First-principles data

In the lab, unstrained BaSe (Fm-3m) shows a volume of 35.94 Å³/atom (diffraction). We ran vdW-DF-C09 on rock-salt BaSe (Fm-3m, cubic) (-1% strain applied along the [110] axis) and found that its cell volume per atom is 35.3 A^3/atom.
We ran PBEsol on w-BN (P63mc) (+2.25% shear strain between [11-20] and [0001]) and found that its mean nearest-neighbour distance is 1.553 Å, its minimum first-shell distance around B is 1.553 Å and its longest B bond length in the first coordination shell is 1.575 Å.